Q: What does r²SCAN give for monoclinic Sr2MgB2O6 (C2/m, No. 12)?
A: The r2SCAN high-frequency relative permittivity is 3.02.

Q: What does r²SCAN+rVV10 give for Mg2Ni3P (R-3m)?
A: The total magnetic moment per atom is 0.00 μB/atom.

Q: What does r²SCAN+U ΔSCF, scaled to measurement give for cubic Cs2NaLaH6 (cesium sodium lanthanum hydride) (Fm-3m, No. 225)?
A: The estimated lowest 4f→5d absorption energy of Ce³⁺ is 2.22 eV.

Q: What does r²SCAN give for the (110) face of orthorhombic CsAu3Si2 (cesium gold silicide) (Pmmn, No. 59)?
A: The work function φ is 3.01 eV.

Task: estimate the the study of a defect (r²SCAN, against HSE06's band edges) result for a tungsten atom occupying a silicon lattice site (W_Si) in 4H-carborundum (P6_3mc, No. 186).
Answer: defect formation energy E_f (EF at midgap, most favorable chemical potentials) 4.12 eV and E_form (lowest-energy defect site, midgap EF, growth conditions favouring the defect) 4.12 eV

Q: What does r²SCAN give for tetragonal Ta2W intermetallic (I4/mmm, No. 139)?
A: The shear modulus G is 62 GPa and the Young's modulus of elasticity is 172 GPa.

Q: What does HSE give for double perovskite MoMnBa2O6 (Fm-3m, No. 225)?
A: The total magnetic moment per atom is 0.00 μB/atom.

Task: estimate the r²SCAN result for CeCo2Ge2 (I4/mmm).
Answer: largest site-resolved magnetic moment 1.05 μB, magnetic polarization J 0.14 T and unsigned degree of spin polarisation at EF 17 %

Q: What does r²SCAN+U give for the (10-17) face of rhombohedral NaBi2FeO6 (sodium bismuth iron oxide) (R3, No. 146)?
A: The surface energy is 0.69 J m-2.

Q: What does r²SCAN give for Ti3C2 (P-3m1)?
A: The shear modulus G is 45.3 GPa and the Young's modulus of elasticity is 125 GPa.

Q: What does r²SCAN give for La2Mg3Ag9 (C222)?
A: The volume per atom is 20.6 Å³ per atom.

Task: estimate the HSE06, as a correction to r²SCAN+rVV10 result for the (100) face of schmitterite (uranyl tellurite) (remark: the crystal distorts in a learned potential).
Answer: HSE06 ionization potential 7.13 eV and depth of the HSE06 conduction band edge below the vacuum level at the most stable surface 3.15 eV

Task: estimate the r²SCAN result for SrHf15Ge16 (Cm) (no spin).
Answer: volume per atom 18.6 Å³ per atom

Task: estimate the r²SCAN result for orthorhombic Sr3Ag2In9 intermetallic (Immm, No. 71).
Answer: ρ 6.78 g/cm^3, decomposition energy (negative if stable) 2 meV atom⁻¹, cohesive energy per atom 2.77 eV/atom and DOS at the Fermi level 0.24 per eV per atom

Q: What does r²SCAN+rVV10 give for Pd4Zn (R-3m) (remark: the magnetic order is undecided)?
A: The total magnetic moment per atom is 0.00 μB/atom.

Task: estimate the r²SCAN+rVV10 result for cubic cobalt sulfoantimonide (P2_13, No. 198).
Answer: ρ 7.21 g/cm^3 and cohesive energy per atom 4.01 eV/atom
Experimentally, CoSbS (P213) has a density of 7.08 g/cm³ (ullmannite type, high-pressure modification, 298 K, X-ray density).

Task: estimate the r²SCAN result for cubic W31Mo intermetallic (Fm-3m, No. 225).
Answer: bulk elastic modulus 320 GPa

Q: What does r²SCAN give for the (331) face of half-Heusler SnGaLi?
A: The surface energy is 0.82 J m-2.

Task: estimate the r²SCAN result for cubic Ta3Al2N (tantalum aluminum nitride) (P4_132, No. 213).
Answer: volume per atom 14.3 Å³ per atom

Task: estimate the r²SCAN result for orthorhombic Y2GeAs (Cmcm, No. 63).
Answer: E_f -1.38 eV/atom

Q: What does r²SCAN give for hexagonal Au2InGa2 intermetallic (P6_3/mmc, No. 194)?
A: The ρ is 10.67 g/cm^3, the decomposition energy (negative if stable) is -18 meV atom⁻¹, the cohesive energy per atom is 3.23 eV/atom and the DOS at the Fermi level is 0.32 per eV per atom.

Task: estimate the r²SCAN+U+rVV10 result for the (10-12) face of trigonal CrTi2O6 (chromium titanium oxide) (P-31m, No. 162).
Answer: surface energy 0.77 J m-2

Q: What does r²SCAN+rVV10 give for the (21-30) face of hexagonal Th2ReAl3 intermetallic (P6_3/mmc, No. 194)?
A: The work function φ is 3.60 eV.

Task: estimate the r²SCAN result for monoclinic RuSi2 (ruthenium silicide) (C2/m, No. 12).
Answer: shear modulus G 129 GPa and Young's modulus of elasticity 317 GPa

Q: What does r²SCAN give for Sr2Al3Ge (R-3m)?
A: The total magnetic moment per atom is 0.00 μB/atom.

Task: estimate the HSE result for rhombohedral KHoS2 (potassium holmium sulfide) (R-3m, No. 166) (remark: 4f levels left out).
Answer: calculated Eg (direct) 4.06 eV

Task: estimate the HSE result for rhombohedral zinc carbodiimide (R-3m, No. 166).
Answer: calculated energy band gap 3.41 eV
Experimentally, ZnCN2 (I-42d) has a band gap of 4.32 eV (indirect gap).

Q: What does r²SCAN+rVV10 give for orthorhombic samarium sesquioxide (Immm, No. 71)?
A: The bulk elastic modulus is 123 GPa.
When Sm2O3 (C2/m) is measured, the bulk modulus is 125 GPa (polycrystal, fit of published Young's and shear moduli to zero porosity and 0 degC).

Task: estimate the r²SCAN result for Mn3Fe9Co (P1).
Answer: bulk elastic modulus 131 GPa

Q: What does r²SCAN give for orthorhombic HfTa2W3N3 (hafnium tantalum tungsten nitride) (Pmmn, No. 59)?
A: The ρ is 16.52 g/cm^3, the decomposition energy (negative if stable) is 64 meV atom⁻¹, the cohesive energy per atom is 7.69 eV/atom and the DOS at the Fermi level is 0.25 per eV per atom.

Task: estimate the r²SCAN+rVV10 result for orthorhombic CsCu2Se3 (cesium copper selenide) (Cmcm, No. 63).
Answer: total magnetic moment per atom 0.00 μB/atom

Q: What does r²SCAN give for KLiSi2O5 (P21)?
A: The depth of the in-gap state of the self-trapped hole is 2.77 eV and the hole self-trapping energy is 1.223 eV.